FeSc<sub>2</sub>Mg [P4/mmm], under biaxial strain of -1% in the (001) plane by LDA -> average volume per atom 18.3 Å^3/atom
PtLa<sub>4</sub>O<sub>8</sub> [Cmmm], P = 6 GPa by HSE06 -> average volume per atom 13.8 Å^3/atom
Zn<sub>8</sub>Mg [I4/mmm] by r²SCAN+D3(BJ) -> average volume per atom 14.5 Å^3/atom
NbTa2Fe3 [P4/mmm] by PBEsol -> average volume per atom 13.9 Å^3/atom
Pt<sub>5</sub>IrMo<sub>2</sub> [Amm2], under biaxial strain of +2% in the (001) plane by r2SCAN -> average volume per atom 15.5 Å^3/atom
BiIn<sub>3</sub>Ag<sub>8</sub> [R3m] by PBEsol -> average volume per atom 19.7 Å^3/atom
Al4Ni3Ag [P-4m2] by CHGNet 0.3.0 (machine-learned potential) -> average volume per atom 13.4 Å^3/atom
rocksalt YN, under biaxial strain of +1.6% in the (110) plane by LDA -> average volume per atom 14.2 Å^3/atom; vs experimental value: unstrained YN (Fm-3m): volume 14.50 Å³/atom (diffraction)
Sn<sub>2</sub>PbCaO<sub>6</sub> [P4/mmm] by r2SCAN -> average volume per atom 13.3 Å^3/atom
Fe<sub>3</sub>MoB<sub>4</sub> [Cm] by MACE-MPA-0 (machine-learned potential) -> average volume per atom 8.6 Å^3/atom
HfGe<sub>2</sub>Si<sub>3</sub>N<sub>8</sub> [Pm] by PBEsol -> average volume per atom 12.0 Å^3/atom
ferroelectric orthorhombic ZrO<sub>2</sub>, under biaxial strain of +1.5% in the (010) plane by PBEsol -> average volume per atom 11.5 Å^3/atom; vs experimental value: unstrained ZrO2 (Pca21): volume 11.28 Å³/atom (diffraction)
Sn<sub>4</sub>Cu<sub>2</sub>Ni [R-3m] by r2SCAN -> average volume per atom 19.5 Å^3/atom
Hf3Pb2 [P4/mbm] by PBEsol -> average volume per atom 22.6 Å^3/atom
Bi<sub>2</sub>Sr<sub>3</sub>Se<sub>6</sub> [R-3m], +2.4% uniaxial deformation along [1-100] by MACE-MPA-0+D3(BJ) (machine-learned potential) -> average volume per atom 29.6 Å^3/atom
C<sub>18</sub>H<sub>10</sub>F<sub>6</sub> [P-1], P = 2 GPa by HSE06+D3 -> average volume per atom 9.1 Å^3/atom; vs experimental value: C18H10F6 (P-1) at ambient pressure: volume 10.45 Å³/atom (183 K, diffraction)
RbMgBiCl6 [P312], at 1.5 GPa by MACE-MPA-0 (machine-learned potential) -> average volume per atom 30.7 Å^3/atom
Y2Co4Si3P [P4mm], +2% uniaxial strain along [110] by PBEsol -> average volume per atom 14.1 Å^3/atom
BeMg4Se3Te2 [Imm2] by SevenNet-l3i5 (machine-learned potential) -> average volume per atom 27.6 Å^3/atom
GaAuS<sub>2</sub> [I-42d] by PET-OMat-S (machine-learned potential) -> average volume per atom 21.8 Å^3/atom
Ti2Mo5Co [Pmmm], +2% uniaxial strain along [100] by EAM (force field) -> average volume per atom 15.8 Å^3/atom
CSe2 [Pa-3], at 0.5 GPa by LDA -> average volume per atom 24.8 Å^3/atom
Pb<sub>2</sub>Cu<sub>2</sub>Dy [I4/mmm] by PET-OMat-S (machine-learned potential) -> average volume per atom 22.6 Å^3/atom
hexagonal SnNi<sub>3</sub>, P = 4 GPa by PET-OMat-S (machine-learned potential) -> average volume per atom 12.6 Å^3/atom; vs experimental value: SnNi3 (P63/mmc) at ambient pressure: volume 12.89 Å³/atom (diffraction)